Formula  Symmetry  Case  Functional  Result  experimental value
NbMoF₆  Fm3̄m  -  WC  calculated energy gap 0.00 eV  -
PdNb2S6  -  sheet  r2SCAN+rVV10  workfunction 5.77 eV  -
Pd₄Cu  I4/m  -  PBEsol+DMFT  max. long-lived d moment (PM state) 0.110 Bohr magnetons; largest instantaneous d-shell magnetic moment 0.680 Bohr magnetons; quasiparticle mass enhancement 1.185  -
MgCoIrSn  F4̄3m  -  MS-B86bl  mean density of states in a window of roughly ±0.2 eV centred on EF 0.442 states/eV per atom; average Fermi velocity 5.820 10⁵ m/s; spin polarisation in the vicinity of the Fermi level 4.42 %; largest local magnetic moment (spin contribution) 1.287 Bohr magnetons  -
Mo₄CrSi₃  I4/mcm  under biaxial strain of -1% in the (100) plane  GAM  mean density of states in a window of roughly ±0.4 eV centred on EF 0.712 states/eV per atom  -
Sn3GeO8  Pmmm  +1% biaxial strain in the (010) plane  r²SCAN  volume per atom 11.7 Å³ per atom  -
LiMgIr4Sn4  Pmm2  +1.5% biaxial strain in the (001) plane  PET-MAD-S 1.6 (machine-learned potential)  energy relative to the unstrained structure 4.776 meV/atom; average in-plane stress (tensile positive) 2.693 GPa  -
Cu6GeWSe8  F-43m  -  PET-OMAD-S (machine-learned potential)  longitudinal wave velocity of the polycrystalline aggregate 3.558 km s⁻¹; S-wave velocity of the polycrystalline material 1.740 km s⁻¹; θD from elastic constants 210.8 K  -
C₄H₆N₄O₃Se₂  P1̄  under biaxial strain of -2.4% in the (100) plane  rVV10  energy relative to the unstrained structure 1.073 meV/atom; average in-plane stress (tensile positive) -0.647 GPa  -
SrCu2GeSb2  P-3m1  -  DFT-LDA  mean density of states in a window of roughly ±0.2 eV centred on EF 0.137 states/eV per atom  -
Pb₅SSe₄  C2/m  -  PET-MAD-S 1.6 (machine-learned potential)  volume per atom 29.0 Å³ per atom  -
Nb5WMo4  P4/mmm  -  r²SCAN  elastic constant C33 393.5 GPa; elastic constant C44 57.28 GPa; VRH Poisson's ratio 0.346; longitudinal wave velocity of the polycrystalline aggregate 5.700 km s⁻¹; S-wave velocity of the polycrystalline material 2.768 km s⁻¹; θD from elastic constants 362.3 K  -
delafossite LaCuO₂  R3̄m  -  r²SCAN  volume per atom 18.1 Å³ per atom  volume = 18.10 Å³/atom (diffraction)
Fe₆Pt₅Ni  Immm  under biaxial strain of +2% in the (100) plane  r²SCAN  mean density of states in a window of roughly ±0.4 eV centred on EF 0.623 states/eV per atom; spin polarisation in the vicinity of the Fermi level -52.28 %; largest local magnetic moment (spin contribution) 3.257 Bohr magnetons; energy relative to the unstrained structure 6.821 meV/atom; average in-plane stress (tensile positive) 3.902 GPa  -
Ag3Cd2SbO6  C2/m  -  MACE-MPA-0 (machine-learned potential)  minimum optical phonon frequency ω_min at the Γ point (imaginary modes negative) 31.84 cm^-1  -
In₂B₂PAs₃  Cm  under biaxial strain of +1.5% in the (010) plane  r²SCAN  maximum first-shell In–neighbour separation r_max 2.650 angstrom; (010) out-of-plane strain -0.855 %  -